| Compound | Space group | Case | lab value | Theory | Remark | Result |
|---|---|---|---|---|---|---|
| Nb₄CrSi₃(101) surface | I4/mcm, tetragonal | 8.8 Å thick layer | - | PET-OMat-S (machine-learned potential) | - | surface energy 2.3 J/m² |
| Ta3NbS10 | P1 | - | - | r²SCAN | - | calculated band gap 0.6 eV |
| Mg₃Zn₃S₅Se(010) surface | Cm, monoclinic | 11.8 Å thick layer | - | HSE12 | - | ionization potential 7.0 eV |
| Ba₃ZrCr₂O₉ | P3̄m1, trigonal | neutral Li at an interstitial site, supercell size: 30 atoms, reference: pure elements | - | r2SCAN+rVV10 | - | formation energy -0.8 eV |
| Hf₃Cr₃As₂P | P6̄, hexagonal | - | - | MGGAC | - | calculated band gap 0.0 eV |
| HfTi₂C(100) surface | Cmmm, orthorhombic | 9.2 Å thick layer | - | BLYP | doubtful: it includes the strain energy of another functional's geometry | surface energy 1.6 J/m² |
| UPS(100) surface | P4/nmm, tetragonal | 9.3 Å thick layer | - | GGA-PBEsol | - | surface energy 1.5 J/m² |
| Cr₃MnO₈ | Cm, monoclinic | - | - | r²SCAN | - | calculated band gap 0.0 eV |
| ScAs3S6 | P21/m | Si substituting for As (site 3 of 3), 1 in 12 | - | HSE06+D3(BJ) | - | calculated widest gap near the Fermi level 0.660 eV; calculated gap between filled and empty levels 0.579 eV; net spin moment of the cell 1 μB; largest spin moment on one atom 0.204 μB |
| CuAgRhI₆ | R3, rhombohedral | - | - | HSE06+D3(BJ) | - | density of states within about 0.4 eV of the Fermi level 0.720 states/eV per atom |
| V₁₁Mo(001) surface | Immm, orthorhombic | 12.6 Å thick layer | - | GGA-PBEsol | - | work function 4.8 eV |
| Cu2ZnSnS4 | I-42m | - | - | r2SCANh | - | calculated widest gap near the Fermi level 1.079 eV; calculated gap between filled and empty levels 1.079 eV |
| Ba2SrNBi | P2/m | Si substituting for Bi, 1 in 6 | - | GGA-PBEsol | doubtful | net spin moment of the cell 0.242 μB; largest spin moment on one atom 0.111 μB |
| IrCoNiAl3 | P3m1 | Ag substituting for Ni, 1 in 6 | - | GGA-PBEsol | - | lattice constant a 4.129 Å; lattice constant c 5.069 Å; mean distance from the doped site to its 14 nearest neighbours 2.746 Å; change in volume per atom 1.726 % |
| FeCo₃Ni | R3m, rhombohedral | Mn on the Fe site, on 1 of 7 sublattice sites | - | r²SCAN | doubtful | substitution energy 0.1 eV |
| CaGe2P2 | R-3m | Sb substituting for Ge, 1 in 14 | - | MS-B86bl | - | density of states within about 0.4 eV of the Fermi level 0.178 states/eV per atom |
| YAlSi | I4₁md, tetragonal | neutral Y vacancy, supercell size: 30 atoms, reference: pure elements | - | r2SCAN+D3(BJ) | doubtful: it includes the strain energy of another functional's geometry | formation energy 3.8 eV |
| KInSbH(112̄0) surface | R3m, rhombohedral | 6.8 Å thick layer | - | MS-PBEl | - | calculated band gap 0.7 eV |
| Au₆In₅Bi | R32, rhombohedral | - | - | r²SCAN | - | density of states within about 0.4 eV of the Fermi level 0.348 states/eV per atom |
| Co₂PtNiCu₄ | P3m1, trigonal | - | - | r²SCAN | - | density of states within about 0.2 eV of the Fermi level 0.560 states/eV per atom; spin polarisation near the Fermi level -40.68 %; largest spin moment on one atom 1.950 μB |
| NbCo₂ | Cmcm, orthorhombic | - | NbCo2 (Fd-3m): volume 12.95 Å³/atom (diffraction) | r²SCAN | doubtful | volume 13 Å³ per atom |
| UBiTe(100) surface | P4/nmm, tetragonal | 4.3 Å thick layer | - | PBEsol+SOC | - | density of states within about 0.2 eV of the Fermi level 1.723 states/eV per atom; largest spin moment on one atom 2.225 μB; largest orbital moment on one atom, in size 3.245 μB |
| NaSr₃Sb₂H(010) surface | Immm, orthorhombic | 12.2 Å thick layer | - | r²SCAN | - | calculated band gap 0.3 eV |
| yttrium tantalate | I4₁md, tetragonal | - | - | rMS-RPBEl | - | mean electron effective mass 1.05 electron masses |